First-principles data

When Ni$_3$CoFe$_2$Mn$_2$ [Fmmm, no. 69] is calculated with DFT-PBEsol (remark: doubtful: the cells may differ in a second way, such as a distortion that only some of them made, so their differences needn't come from the stated change), the electronic DOS in a window of about ±0.4 eV centered on the Fermi energy is 1.198 states/eV per atom and the largest on-site spin moment is 2.544 μB.

We ran PET-OMat-S (machine-learned potential) on Co2Ga2Sn [P-3m1] and found that its C$_{44}$ is 41.29 GPa, its ν$_H$ is 0.322, its longitudinal wave speed c$_L$ in a polycrystal is 4.815 km/s, its isotropic aggregate V$_S$ is 2.467 km/s and its Debye temperature from elastic constants is 331.0 K.

When AlNaAsH [P6$_3$mc, no. 186] is calculated with DFT-PBEsol, the formation energy from the elements is -0.40 eV per atom.

We ran DFT-HSE06 on Zn$_5$HgSe$_4$Te$_2$ [P31m, no. 157] and found that its formation energy from the elements is -0.68 eV per atom.

When ZnBa$_2$O$_3$ [Immm, no. 71] (ε_[100] = -1%, uniaxial) is calculated with evGW0@r2SCAN, the theoretical lowest direct bandgap is 2.175 eV.

We ran DFT (LDA) on Ru$_5$WSi$_4$ [P4/mmm, no. 123] (remark: doubtful) and found that its electronic DOS in a window of about ±0.2 eV centered on the Fermi energy is 0.260 states/eV per atom.

When NiCo$_2$Fe [I4/mmm, no. 139] is calculated with BLYP, the formation energy from the elements is -0.01 eV per atom.

When bcc iron [Im$\bar{3}$m, no. 229] (under biaxial strain of +1% in the (110) plane) is calculated with DFT-r2SCAN, the magnetic moment is 2.65 Bohr magnetons per atom. When unstrained Fe (Im-3m) is measured, the saturation moment per atom is 2.216 μB (extrapolated to 0 K).

When Cu2AlF5 [Immm] is calculated with PET-MAD-S 1.6 (machine-learned potential), the formation energy from the elements is -2.44 eV per atom.

When cotunnite (lead dichloride) (+1.5% shear, axes [010] and [100]) is calculated with DFT-PBEsol, the direction-averaged hole mass m$_h$ (harmonic mean) is 1.625 m0, the total energy per atom referenced to zero strain is 0.399 meV atom⁻¹ and the tangential stress is 0.333 GPa.

We ran r2SCAN+D3(BJ) on CH$_7$P$_7$O$_4$ [Pc, no. 7] and found that its formation energy from the elements is -0.40 eV per atom.

We ran DFT-HSE06 on PtGa$_2$SrO$_6$ [R$\bar{3}$, no. 148] and found that its optical reflectivity at a wavelength of 589 nm is 10.50 %, its index of refraction at 589 nm is 1.959, its k at 589 nm is 0.000, its index of refraction at 193 nm is 2.612 and its k at 193 nm is 1.198.

When Au3PS4 [P-43m] is calculated with WC+SOC, the theoretical band gap is 0.00 eV.

When NiTiSi$_4$ [F222, no. 22] is calculated with PBEsol+DMFT, the max. long-lived d moment (PM state) is 0.087 μB, the maximum short-time (τ = 0) d-shell moment is 1.639 μB and the m*/m$_{band}$ is 1.109.

We ran PET-MAD-S 1.6+D3(BJ) (machine-learned potential) on beta-beryllia and found that its cell volume per atom is 7.0 Å³/atom. Experiment gives it a volume of 6.97 Å³/atom (diffraction).

When PbPtTi [F$\bar{4}$3m, no. 216] is calculated with DFT (LDA), the theoretical lowest direct bandgap is 1.413 eV.

When MnHgMg$_2$Te$_4$ [P3m1, no. 156] is calculated with DFT-PBEsol (remark: not the ground state), the cell volume per atom is 32.9 Å³/atom.

We ran DFT-PBEsol on Ag$_2$Sr$_2$PSb [P$\bar{6}$m2, no. 187] and found that its lowest ω$_{opt}$(Γ) (< 0 if imaginary) is 34.77 cm-1.

When BiNa$_2$Cs [Pmmn, no. 59] is calculated with DFT-PBEsol, the formation energy from the elements is -0.39 eV per atom.

We ran mTASK on SnCs$_2$Cl$_2$At$_2$ [I4/mmm, no. 139] (pressure: 2 GPa) and found that its direction-averaged hole mass m$_h$ (harmonic mean) is 0.266 m0.

When Rh$_4$MoTi$_5$ [P4/mmm, no. 123] is calculated with DFT-r2SCAN, the ρ$_{calc}$ is 8.310 g/cm^3, the mean NN distance is 2.659 Å, the cell parameter a is 3.131 Å, the cell length c is 15.22 Å and the average Rh-site bond length (8 nearest neighbors) is 2.691 Å.

We ran EAM (force field) on hcp Ru [P63/mmc] (+1.5% uniaxial strain along [11-20]) and found that its total energy per atom referenced to zero strain is 3.570 meV atom⁻¹ and its uniaxial stress (tension positive) is 3.689 GPa.

We ran DFT-PBEsol on Ni$_5$PdFeMn [P4/mmm, no. 123] and found that its cell volume per atom is 11.3 Å³/atom.

When Ga$_3$B$_3$N$_4$As$_2$ [Amm2, no. 38] is calculated with rev-vdW-DF2, the optical reflectivity at a wavelength of 589 nm is 27.77 %, the index of refraction at 589 nm is 3.189, the k at 589 nm is 0.338, the index of refraction at 193 nm is 1.889 and the k at 193 nm is 1.802.

When ZrNi2Hg3 [P6/mmm] is calculated with DFT-PBEsol, the electronic DOS in a window of about ±0.2 eV centered on the Fermi energy is 0.774 states/eV per atom.

We ran DFT-PBEsol on TiPtGe2 [Pmc21] (+1.5% uniaxial strain along [010]) and found that its cell parameter a is 3.305 Å, its unit-cell edge length b is 6.530 Å, its cell length c is 6.050 Å, its ρ$_{calc}$ is 9.874 g/cm^3, its mean NN distance is 2.549 Å and its shortest Ge–X distance (X in the first shell) is 2.505 Å.

When Cd$_3$MgTe$_4$ [P$\bar{4}$m2, no. 115] is calculated with DFT-PBEsol, the Debye temperature from elastic constants is 164.2 K.

When TiLa$_3$O$_4$Cl$_5$ [Pnma, no. 62] (under biaxial strain of -2% in the (100) plane) is calculated with DFT-PBEsol, the effective mass of electrons is 2.12 m0.

When Cu$_5$AgP [P4/mmm, no. 123] (under biaxial strain of -1.2% in the (100) plane) is calculated with vdW-DF2, the electronic DOS in a window of about ±0.2 eV centered on the Fermi energy is 0.332 states/eV per atom, the total energy per atom referenced to zero strain is 1.376 meV atom⁻¹ and the average in-plane stress (tensile positive) is -1.311 GPa.

We ran MACE-MPA-0 (machine-learned potential) on ZnCu$_2$GeSTe$_3$ [Cm, no. 8] (under biaxial strain of -2.4% in the (001) plane) and found that its cell volume per atom is 25.3 Å³/atom.

We ran DFT-r2SCAN on Zn$_3$NaKO$_4$ [Cm, no. 8] (under biaxial strain of +0.75% in the (001) plane) and found that its cell parameter a is 11.91 Å, its unit-cell edge length b is 3.396 Å, its cell length c is 8.349 Å, its ρ$_{calc}$ is 4.410 g/cm^3, its mean NN distance is 2.054 Å and its shortest Zn–X distance (X in the first shell) is 1.899 Å.

When Al$_3$Ni$_2$Ru$_4$Ti$_3$ [P$\bar{3}$m1, no. 164] (P$\bar{3}$m1-ordered, unlike-pair fraction 33%) is calculated with OFR2 (remark: doubtful: it includes the strain energy of another functional's geometry), the formation energy from the elements is -0.76 eV per atom.